Computed values

We ran HSE on orthorhombic As3SSc4 [Cmmm, No. 65] ((001) in-plane biaxial strain of -2%) and found that its volume per atom is 19.2 Å3/atom.
We ran DFT-LDA on orthorhombic CdSe [Cmc21, No. 36] and found that its volume per atom is 26.9 Å3/atom. Experiment gives CdSe (P63mc) a volume of 28.05 Å³/atom (diffraction).
We ran r²SCAN on tetragonal AsIn6P5 [P-4m2, No. 115] and found that its volume per atom is 26.2 Å3/atom.
We ran PET-OMat-S (machine-learned potential) on Cs4Au2SbP [Amm2] and found that its volume per atom is 40.7 Å3/atom.
When tetragonal N3Ti2Y [I4/mmm, No. 139] (at p = 6 GPa) is calculated with r²SCAN, the volume per atom is 11.0 Å3/atom.
We ran r2SCAN+SOC on ScGaAlN3 [P-3m1] and found that its volume per atom is 9.7 Å3/atom.
When orthorhombic ordered BaSe0.25Te0.75 [Cmmm, No. 65] is calculated with CAM-B3LYP, the volume per atom is 43.0 Å3/atom.
When rhombohedral ordered Sc0.5In0.5N [R-3m, No. 166] ((0001) in-plane biaxial strain of -1.5%) is calculated with r²SCAN, the volume per atom is 11.8 Å3/atom.
We ran LDA+SOC on HgF [I4/mmm] (at 2 GPa) and found that its volume per atom is 16.3 Å3/atom. Experimentally, HgF (I4/mmm) at ambient pressure has a volume of 18.25 Å³/atom (diffraction).
We ran r2SCAN+D4 on delafossite AlCuO2 [R-3m, No. 166] (uniaxial strain ε = +1.6% along [11-20]) and found that its volume per atom is 9.9 Å3/atom. As measured, unstrained AlCuO2 (R-3m) has a volume of 10.04 Å³/atom (diffraction).
We ran HSE on tetragonal AgBiS2 [P-4m2, No. 115] and found that its volume per atom is 28.3 Å3/atom. As measured, AgBiS2 (P-3m1) has a volume of 22.79 Å³/atom (diffraction).
We ran r²SCAN on orthorhombic GeO4Zr [Cmmm, No. 65] ((010) in-plane biaxial strain of +1.6%) and found that its volume per atom is 11.5 Å3/atom. As measured, unstrained GeO4Zr (I41/a) has a volume of 10.41 Å³/atom (diffraction).